Simulation summary

DFT (r2SCAN) run on monoclinic Co2Sn5 (C2/c) finished: bulk modulus = 94 GPa
DFT (r2SCAN) run on orthorhombic ordered Cs0.6Li0.4I (Pnma) finished: bulk modulus = 9 GPa
DFT (r2SCAN) run on cubic HfB12 (Fm-3m) finished: bulk modulus = 242 GPa
DFT (r2SCAN) run on hexagonal LiFe6P4 (P-6m2) finished: bulk modulus = 121 GPa
DFT (r2SCAN) run on rhombohedral Ti4Mn4N (R-3m) finished: bulk modulus = 99 GPa
r2SCAN+rVV10 run on pentahydrite (MgSO4·5H2O) finished: bulk modulus = 41 GPa
DFT (r2SCAN) run on hexagonal Ta12CrAl5C6 (P-62m) finished: bulk modulus = 199 GPa
r2SCAN+U run on orthorhombic Fe2AlO4 (Imma) finished: bulk modulus = 204 GPa
r2SCAN+U run on VO (P63/mmc) finished: bulk modulus = 183 GPa
DFT (r2SCAN) run on alpha-SrCr2O4 finished: bulk modulus = 134 GPa
DFT (r2SCAN) run on scheelite-type YAsO4 (I41/a) finished: bulk modulus = 159 GPa; vs expt.: bulk modulus 149 GPa (powder, 295 K, synchrotron XRD in a diamond-anvil cell)
DFT (r2SCAN) run on CoPd2Te2 (C2) finished: bulk modulus = 76 GPa
DFT (r2SCAN) run on tetragonal Lu2FeCoC2 (P42/mcm) finished: bulk modulus = 138 GPa
DFT (r2SCAN) run on tetragonal AlPS4 (I-4) finished: bulk modulus = 27 GPa
DFT (r2SCAN) run on hexagonal LiBC (P63/mmc) finished: bulk modulus = 159 GPa
r2SCAN+U run on rhombohedral Fe2AlVO6 (R3) finished: bulk modulus = 224 GPa